With r²SCAN+D3(BJ), we obtain for ordered ZnS<sub>0.8</sub>Te<sub>0.2</sub> (space group I-4m2) a formation energy of -0.9 eV/atom.
Calculations on Sc<sub>6</sub>Bi<sub>2</sub>SbS<sub>3</sub> (space group C2/m) with r2SCAN meta-GGA yield a shortest distance from Sb to its first shell of neighbours of 2.913 Å and a longest distance from Sb to its first shell of neighbours of 2.914 Å.
Calculations on Pb2STe (space group R-3m) with evGW@r²SCAN yield a calculated smallest direct gap of 0.948 eV.
With r2SCAN meta-GGA, we obtain for LaLu<sub>3</sub>S<sub>4</sub>F<sub>4</sub> (space group Imm2) a mean electronic relative permittivity of 5.340 and a long-wavelength refractive index (mean over directions) of 2.311.
With MACE-MPA-0 (machine-learned potential), we obtain for K<sub>3</sub>ClI<sub>2</sub> (space group P-3m1) a shear modulus (Hill average) of 6.77 GPa, a Young's modulus (Hill average) of 17.30 GPa, an elastic constant C11 of 21.41 GPa, an elastic constant C12 of 8.28 GPa, an elastic constant C13 of 9.46 GPa and an elastic constant C33 of 19.09 GPa.
With DFT (PBEsol), we obtain for the indium gallium aluminum oxide In<sub>2</sub>GaAlO<sub>6</sub> (space group P-6m2) ((0001) biaxial strain, ε = +1.6%) (remark: without LO-TO splitting) a highest zone-center phonon of 728 cm-1.
Calculations on the potassium sodium gold sulfide KNaAu<sub>2</sub>S<sub>2</sub> (space group Amm2) with DFT (PBEsol) yield a formation energy of -0.7 eV/atom.
With DFT (PBEsol), we obtain for cubic antiperovskite Mg<sub>3</sub>NAs a bulk modulus of 92 GPa.
With HSE06 hybrid DFT, we obtain for In<sub>3</sub>AsS<sub>2</sub> (space group Immm) a density of states within about 0.2 eV of the Fermi level of 0.209 states/eV per atom, a shear modulus (Hill average) of 32.12 GPa, a Young's modulus (Hill average) of 82.70 GPa, a Poisson's ratio (Hill average) of 0.287, a longitudinal speed of sound in a polycrystal of 4.251 km/s and a transverse speed of sound in a polycrystal of 2.323 km/s.
Calculations on Rh2CdIn3 (space group Fmmm) with PET-MAD-S 1.6 (machine-learned potential) (remark: without LO-TO splitting) yield a highest zone-center phonon of 234 cm-1.
Calculations on GaAlN2 (space group P4/nmm) (at 4 GPa) with DD-RSH-CAM yield a calculated band gap of 4.2 eV.
Calculations on the lead tin telluride PbSn<sub>3</sub>Te<sub>4</sub> (space group Cmmm) with PET-OMat-S (machine-learned potential) (remark: without LO-TO splitting) yield a highest zone-center phonon of 112 cm-1.
With r2SCAN meta-GGA, we obtain for ZrCu3 (space group P63/mmc) a formation energy of -0.1 eV/atom.
With r2SCAN meta-GGA, we obtain for IrPd<sub>2</sub>Zn intermetallic (space group I4/mmm) a resistivity from phonons at 300 K (in the basal plane) of 31.65 μΩ cm, a resistivity from phonons at 300 K (along c) of 86.08 μΩ cm, an electron-phonon coupling constant λ of 0.582 and an electrons' mean free path at 300 K of 3.937 nm.
With PBE0, we obtain for Cd2Pb3S2Te3 (space group R3m) a calculated smallest direct gap of 1.694 eV.
With r2SCAN meta-GGA, we obtain for Pt4Au (space group I4/m) a lattice constant a of 6.349 Å, a lattice constant c of 3.896 Å, a density of 20.66 g/cm³, a mean distance to the nearest neighbour of 2.783 Å and a mean distance from Au to its 12 nearest neighbours of 2.816 Å.
Calculations on GaAl2N3 (space group I4/mmm) (+1.6% biaxial strain in the (001) plane, other dimensions held) with HSE06 hybrid DFT yield a calculated band gap of 3.8 eV. Measurements on GaAl2N3 (alloy, P63mc) find a band gap of 4.87 eV (film, optical transmittance and reflectance).
Calculations on stannite Ag2CdGeSe4 (space group I-42m) with PET-MAD-S 1.6 (machine-learned potential) yield a volume of 26 Å³/atom.
With RPA@r²SCAN, we obtain for CaTa2O6 (space group C2/m) a formation energy of -3.2 eV/atom.
With DFT (PBEsol), we obtain for Ba3Be2As4 (space group C2/m) a shear modulus (Hill average) of 29.24 GPa, a Young's modulus (Hill average) of 71.76 GPa, a Poisson's ratio (Hill average) of 0.227, a longitudinal speed of sound in a polycrystal of 3.956 km/s, a transverse speed of sound in a polycrystal of 2.351 km/s and an elastic Debye temperature of 263.5 K.
With r²SCAN+D3(BJ), we obtain for Ge<sub>2</sub>Sn<sub>3</sub>S<sub>7</sub>Se<sub>3</sub> (space group P3m1) a hole mass (harmonic mean over directions) of 0.520 m_e, a shear modulus (Hill average) of 22.14 GPa, a Young's modulus (Hill average) of 55.19 GPa, an elastic constant C11 of 133.0 GPa and an elastic constant C12 of 39.44 GPa.
Calculations on Pt<sub>2</sub>Pd<sub>3</sub> intermetallic (space group I4/mmm) ((110) biaxial strain, ε = +1%) with HSE06 hybrid DFT (remark: without LO-TO splitting) yield a highest zone-center phonon of 200 cm-1.
With vdW-DF-cx, we obtain for tetraarsenic triselenide (As<sub>4</sub>Se<sub>3</sub>) (space group R-3m) a volume of 22 Å³/atom.
With GAM, we obtain for Be<sub>2</sub>GeSiP<sub>4</sub> (space group I-4) a hole mass (harmonic mean over directions) of 0.308 m_e.
Calculations on TiIrCoAl intermetallic (space group F-43m) (cell parameters taken from HfIrCoAl) with MN12-SX yield a magnetic moment of 0.2 μB/atom.
Calculations on Zr<sub>4</sub>CN (space group Cmmm) ((010) biaxial strain, ε = +1%) with r2SCAN meta-GGA yield a lattice constant a of 7.778 Å, a lattice constant b of 7.679 Å, a lattice constant c of 3.390 Å, a density of 6.412 g/cm³, a mean distance to the nearest neighbour of 2.292 Å and a shortest distance from Zr to its first shell of neighbours of 2.272 Å.
With HSE06 hybrid DFT, we obtain for MgSc<sub>2</sub>Pt<sub>2</sub> intermetallic (space group Immm) (remark: doubtful: it includes the strain energy of another functional's geometry) a formation energy of -1.1 eV/atom.
Calculations on the manganese gallium tin silicide Mn<sub>6</sub>GaSn<sub>2</sub>Si<sub>3</sub> (space group Cmmm) (pressure: 4 GPa) with MACE-MPA-0 (machine-learned potential) (remark: doubtful: it relaxed to a cell whose proportions differ from the given one's by over 8%) yield a volume of 13 Å³/atom.
With DFT-LDA, we obtain for MoZn4 (space group Im-3m) a magnetic moment of 0.2 μB/atom.
With DFT (PBEsol), we obtain for Pb2ZnSe2Te (space group P-3m1) a bulk modulus of 56 GPa.
Calculations on ordered Mg<sub>0.5</sub>Hg<sub>0.5</sub>O (space group R-3m) (pressure: 8 GPa) with r2SCAN meta-GGA yield a volume of 12 Å³/atom.
Calculations on the zirconium nickel silicide ZrNiSi<sub>4</sub> (space group R-3m) with HSE06 hybrid DFT (remark: doubtful: it includes the strain energy of another functional's geometry) yield a formation energy of -0.4 eV/atom.